Task: estimate the r2SCAN result for a Cu5Pt(010) slab (Cmmm) (21.5 Å thick film).
Answer: mean nearest-neighbour distance 2.542 Å, geometric slab thickness excluding atomic radii 19.75 Å and shortest interatomic contact 2.511 Å

Task: estimate the PET-MAD-S 1.6 (machine-learned potential) result for ReSTe (F-43m).
Answer: ΔHf -0.5 eV/atom

Q: What does PBE give for NiCo2Fe3 (P2/m)?
A: The unit-cell parameter a is 3.928 Å, the lattice constant b is 3.001 Å, the unit-cell edge length c is 6.195 Å, the ρ_calc is 8.245 g/cm3, the mean nearest-neighbour distance is 2.460 Å and the average distance from Ni to its 14 nearest neighbors is 2.631 Å.

Q: What does PBEsol give for TiSc2SiO7 (Cm) (remark: doubtful)?
A: The electron band mass is 3.44 m0.

Q: What does HSE06@PBE give for Sb substituting for Bi (4-fold site) in CaBi2O4 (Imma) (1 in 8)?
A: The theoretical largest gap near EF is 2.582 eV and the theoretical energy of the lowest unoccupied state relative to the highest occupied state is 2.582 eV.

Task: estimate the r2SCAN result for B substituting for C (next to 6 Mo) in NbMo3C2N2 (P3m1) (1 in 8).
Answer: energy of substitution 0.3 eV

Q: What does PBE give for Zn substituting for Ga in YScGaN3 (P3m1) (1 in 4) (remark: doubtful: the moment doesn't fit the electron count, so bands are partly filled on this k-mesh)?
A: The net μ_spin per cell is 0.539 Bohr magnetons and the maximum spin magnetic moment on a single atom is 0.078 Bohr magnetons.

Q: What does PBE+D3(BJ) give for a sheet of ZnCuAsBr (R3m) (number of layers: 1)?
A: The mean nearest-neighbour distance is 2.422 Å, the vertical height h between the lowest and highest atoms is 3.828 Å and the unit-cell parameter a is 3.864 Å.

Task: estimate the PET-OMat-S (machine-learned potential) result for Sr6Si4Sb7Se (P1) (far configuration).
Answer: pair interaction energy E_int (negative values indicate attraction) 0.172 eV

Task: estimate the LDA result for an ordered Zr0.5Ti0.5Si(100) slab (P21/m) (5.1 Å thick film).
Answer: theoretical Eg 0.0 eV

Task: estimate the r2SCAN result for a (001) film of NiGe (thickness ≈ 9 Å).
Answer: work function 4.6 eV

Q: What does SevenNet-l3i5 (machine-learned potential) give for ordered Sn0.5Si0.5C (P63mc)?
A: The G_VRH is 90.72 GPa, the modulus of elasticity (Hill average) is 227.6 GPa, the elastic stiffness constant C11 is 278.6 GPa, the elastic stiffness constant C12 is 113.3 GPa, the elastic stiffness constant C13 is 65.06 GPa and the elastic stiffness constant C33 is 345.7 GPa.

Task: estimate the LDA result for Cd2Ni3Ti3Si (Amm2) (remark: doubtful: it includes the strain energy of another functional's geometry).
Answer: ΔHf -0.3 eV/atom

Q: What does HSE06@PBE give for a rhombohedral GeTe(11-20) slab (12.7 Å thick film)?
A: The theoretical Eg is 1.0 eV.
In the lab, bulk GeTe (R3m) shows an optical gap of 0.8 eV (crystalline, approximate absorption edge, probably Burstein-shifted above the true gap).

Task: estimate the r2SCAN result for a (001) film of Ba2SnO4 (about 13 Å thick).
Answer: conduction band minimum below the vacuum level 0.7 eV

Q: What does r2SCAN give for a beta-PtI2(110) slab (10.3 Å thick film)?
A: The conduction band minimum below the vacuum level is 4.8 eV.

Task: estimate the WC result for a neutral Sr-on-Ti antisite in cubic TiSrO3 (Pm-3m) (40-atom supercell) (remark: doubtful: the moment doesn't fit the electron count, so bands are partly filled on this k-mesh).
Answer: theoretical largest gap near EF 1.858 eV and theoretical energy of the lowest unoccupied state relative to the highest occupied state 0.000 eV
When undoped TiSrO3 (Pm-3m) is measured, the band gap is 3.2 eV (bulk).

Q: What does WC give for MoAs2 (C2/m)?
A: The theoretical Eg is 0.0 eV.
As measured, it has a band gap of 0 eV (a metal, no gap).

Q: What does RPBE give for the (110) surface of ZnPb (Pm-3m) (15.5 Å film) (remark: doubtful: it includes the strain energy of another functional's geometry)?
A: The specific surface energy is 0.2 J m⁻².

Task: estimate the GW (G0W0@PBEsol) result for RbKSn2O3 (R-3m).
Answer: theoretical Eg 1.9 eV

Q: What does LDA give for a sheet of CrSiTe3 (R-3) (2-layer-thick film)?
A: The conduction band minimum below the vacuum level is 4.8 eV.

Q: What does PET-OMat-S (machine-learned potential) give for ordered CaSi1.25Ge0.75 (R3m)?
A: The cell volume per atom is 23 Å³/atom.

Task: estimate the PBE+D3(BJ) result for ordered Hf0.75Zr0.25Se2 (P2/m).
Answer: theoretical energy of the lowest unoccupied state relative to the highest occupied state 0.159 eV

Q: What does PBEsol give for a neutral O vacancy (site 2 of 6) in TaZrHf2O8 (Amm2) (24-atom supercell) (remark: doubtful)?
A: The DOS near EF (about ±0.4 eV) is 0.181 states/eV per atom.

Q: What does PBE give for a sheet of Hf4PtS8Te2?
A: The mean nearest-neighbour distance is 2.549 Å, the vertical height h between the lowest and highest atoms is 3.962 Å, the unit-cell parameter a is 3.644 Å, the lattice constant b is 31.40 Å and the average distance from Te to its 3 nearest neighbors is 2.915 Å.

Q: What does PBEsol give for a L11 AgPt(10-10) slab (4.1 Å thick film) (remark: doubtful)?
A: The DOS near EF (about ±0.2 eV) is 0.729 states/eV per atom.

Q: What does MS2 give for ordered Hf0.8Ti0.2N (R-3m)?
A: The DOS near EF (about ±0.4 eV) is 0.337 states/eV per atom.

Task: estimate the LDA result for a Sc substitutional on W in a sheet of WTe2 (1 out of 12).
Answer: work function 4.9 eV

Q: What does Stillinger-Weber (force field) give for ordered Hg0.4Zn0.6S0.8Se0.2 (Imm2)?
A: The cell volume per atom is 22 Å³/atom.

Q: What does PBE+D3(BJ) give for BiSbS2Te (Cm)?
A: The cell volume per atom is 27 Å³/atom.

Task: estimate the r2SCAN result for TiSi (Cmmm).
Answer: ΔHf -0.5 eV/atom
Experiment gives TiSi (Pnma) a formation enthalpy of -145 kJ/mol, or -0.752 eV/atom (direct reaction calorimetry).

Task: estimate the PET-OMat-S (machine-learned potential) result for W2S3Se (Pm) (remark: doubtful: it includes the strain energy of another functional's geometry).
Answer: ΔHf -0.7 eV/atom